cubic HgTe (space group F-43m) was studied in DFT (PBE), where its atomic volume equals 37.0 Å³/atom. Experimentally, HgTe (F-43m) has a volume of 33.50 Å³/atom (diffraction).
Zr5CuPb3 (space group P63/mcm) (-1% biaxial strain in the (0001) plane) was studied in DFT (PBE), where its atomic volume equals 21.8 Å³/atom.
GeSb2SeTe3 (space group Imm2) (at 3 GPa) was studied in AM05, where its atomic volume equals 28.8 Å³/atom.
vysotskite (PdS) (space group P42/m) was studied in DFT (PBE), where its atomic volume equals 17.7 Å³/atom. Experimentally, it has a volume of 17.08 Å³/atom (diffraction).
Within vdW-DF, cubic LiV2O4 (space group Fd-3m) (starting from the Fd-3m phase) is found to have an atomic volume of 10.6 Å³/atom. In experiments on LiV2O4 (Fd-3m), the volume is 10.00 Å³/atom (295 K, diffraction).
Within PET-OMAD-S (machine-learned potential), tetragonal NaYBi6 (space group P4/mmm) (-1% (001) biaxial strain) is found to have an atomic volume of 29.0 Å³/atom.
Within PET-OMat-S (machine-learned potential), tetragonal ZnGe4S5 (space group I4/mmm) (under an applied pressure of 6 GPa) is found to have an atomic volume of 18.0 Å³/atom.
Within CHGNet 0.3.0 (machine-learned potential), monoclinic ordered Ge0.5625Si0.4375 (space group Pm) is found to have an atomic volume of 22.3 Å³/atom.
hexagonal AgAl (space group P-6m2) (+1.6% (0001) biaxial strain) was studied in DFT (PBE), where its atomic volume equals 17.3 Å³/atom. In the lab, unstrained AgAl (R-3m) shows a volume of 17.18 Å³/atom (diffraction).
monoclinic ZrSiO4 (space group C2) (under an applied pressure of 4 GPa) was studied in rigid-ion Morse (force field), where its atomic volume equals 13.6 Å³/atom. Experimentally, ZrSiO4 (I41/amd) at ambient pressure has a volume of 10.99 Å³/atom (diffraction).
Within DFT-LDA, hexagonal MoSeTe (space group P-6m2) (+2.4% (0001) biaxial strain) is found to have an atomic volume of 22.2 Å³/atom.
Within PET-OMat-S (machine-learned potential), Ag4SeTe (space group Pc) (at 0.5 GPa) is found to have an atomic volume of 22.1 Å³/atom.
Within DFT (PBE), hexagonal ordered Ba0.5Sr0.5TiS3 (space group P-6m2) is found to have an atomic volume of 22.7 Å³/atom.
Within BLYP, L12 AuCu3 (space group Pm-3m) (+0.8% (001) biaxial strain) is found to have an atomic volume of 14.4 Å³/atom. When unstrained AuCu3 (Pm-3m) is measured, the volume is 13.08 Å³/atom (diffraction).
monoclinic ordered Na0.5Li0.5AgIn2S4 (space group C2) (+1.5% (001) biaxial strain) was studied in DFT (PBEsol), where its atomic volume equals 24.5 Å³/atom.
Within revPBE, Nb is found to have an atomic volume of 18.4 Å³/atom. Experimentally, it has a volume of 18.07 Å³/atom (diffraction).
alpha-Cs3Sb2Cl9 (space group P321) (under an applied pressure of 6 GPa) was studied in DFT (PBEsol), where its atomic volume equals 25.8 Å³/atom. Experimentally, Cs3Sb2Cl9 (P321) at ambient pressure has a volume of 33.68 Å³/atom (diffraction).
Within r2SCAN+D3(BJ), monoclinic HfNbSe4 (space group P2/m) (under an applied pressure of 1 GPa) is found to have an atomic volume of 22.7 Å³/atom.
orthorhombic ordered Ta0.5Nb0.5WCN (space group Pmm2) (+4.5% (001) biaxial strain) was studied in MACE-MPA-0 (machine-learned potential), where its atomic volume equals 11.1 Å³/atom.
Ba2SnPbO6 (space group P4/mmm) (-2% biaxial strain in the (100) plane) was studied in DFT (PBEsol), where its atomic volume equals 14.4 Å³/atom.
Within PBE+U, tetragonal BaSr2Co2O6 (space group I4/mmm) is found to have an atomic volume of 14.7 Å³/atom.
rorisite (CaFCl) (space group P4/nmm) was studied in DFT (PBE), where its atomic volume equals 17.7 Å³/atom. Measurements on it find a volume of 17.23 Å³/atom (diffraction).
ZrPtS2Se2 (space group C2/m) was studied in CHGNet 0.3.0+D3(BJ) (machine-learned potential), where its atomic volume equals 20.4 Å³/atom.
Within r2SCAN meta-GGA, orthorhombic HfPtSi2 (space group Pmc2_1) is found to have an atomic volume of 16.5 Å³/atom.
Within DFT (PBEsol), AgNiSn (space group I4/mmm) is found to have an atomic volume of 16.4 Å³/atom.
Within DFT (PBE), rhombohedral TaNbHf3Mn (space group R3m) is found to have an atomic volume of 19.2 Å³/atom.
Within optB88-vdW, rhombohedral TlGaSeTe (space group R3m) is found to have an atomic volume of 31.7 Å³/atom.
Within SevenNet-l3i5 (machine-learned potential), monoclinic ordered Mg0.25Cd0.25Zn0.5O (space group Pm) (-0.8% (001) biaxial strain) is found to have an atomic volume of 13.3 Å³/atom.
B2 TiOs was studied in r2SCAN meta-GGA, where its atomic volume equals 14.7 Å³/atom. Experimentally, it has a volume of 14.47 Å³/atom (diffraction).
Within optB88-vdW, beta-quartz GeO2 (under an applied pressure of 8 GPa) is found to have an atomic volume of 15.0 Å³/atom. In experiments on GeO2 (P42/mnm) at ambient pressure, the volume is 9.26 Å³/atom (diffraction).
Within DFT-LDA, InB2N2P (space group P3m1) is found to have an atomic volume of 10.7 Å³/atom.
Within DFT (PBE), monoclinic Hf2TiN3 (space group C2/m) (Immm atomic arrangement) is found to have an atomic volume of 11.1 Å³/atom.